Calculated properties

Hg3W7As2S12 (P-6) by HSE06 => volume per atom 35.2 A^3/atom
sodium tungsten oxide (NaW<sub>3</sub>O<sub>9</sub>) (Cmmm, No. 65) by r2SCAN+rVV10 => volume per atom 12.8 A^3/atom
lutetium palladium telluride (Lu<sub>7</sub>Pd<sub>2</sub>Te<sub>2</sub>) (Imm2, No. 44) by r2SCAN => volume per atom 25.4 A^3/atom; vs observed: volume = 25.34 Å³/atom (diffraction)
Na<sub>2</sub>Ag<sub>2</sub>Sn intermetallic (R-3m, No. 166) by PBEsol => volume per atom 21.0 A^3/atom
LiSiC<sub>2</sub> (P-3m1, No. 164) by r2SCAN => volume per atom 15.2 A^3/atom
palladium telluride (Pd<sub>3</sub>Te<sub>2</sub>) (R32, No. 155) by r2SCAN => volume per atom 21.5 A^3/atom
strontium samarium tantalum oxide (Sr<sub>2</sub>SmTaO<sub>6</sub>) (P2<sub>1</sub>/c, No. 14) by r2SCAN => volume per atom 14.5 A^3/atom
skutterudite LaOs<sub>4</sub>Sb<sub>12</sub> by r2SCAN => volume per atom 24.2 A^3/atom
Sc<sub>2</sub>CF<sub>2</sub> (P-3m1, No. 164) by r2SCAN+D4 => volume per atom 12.3 A^3/atom
scandium beryllium phosphide (Sc<sub>2</sub>Be<sub>2</sub>P<sub>3</sub>) (R-3m, No. 166) by r2SCAN => volume per atom 15.5 A^3/atom
RhSbS (P213) by r2SCAN => volume per atom 18.6 A^3/atom
strontium palladium titanium oxide (Sr<sub>2</sub>PdTiO<sub>6</sub>) (P6<sub>3</sub>/mmc, No. 194) by r2SCAN => volume per atom 12.3 A^3/atom
L-SbOF (Pnma) by r2SCAN+D3 => volume per atom 16.3 A^3/atom; vs observed: volume = 16.62 Å³/atom (diffraction)
cesium palladium phosphide (Cs<sub>2</sub>PdP<sub>2</sub>) (Cmcm, No. 63) by r2SCAN+rVV10 => volume per atom 31.2 A^3/atom
orthorhombic Ag2SO4 (Fddd) by r2SCAN => volume per atom 13.7 A^3/atom; vs observed: volume = 13.40 Å³/atom (diffraction)
KAg(CN)2 (P-31c) by HSE06 => volume per atom 24.2 A^3/atom; vs observed: volume = 23.02 Å³/atom (diffraction)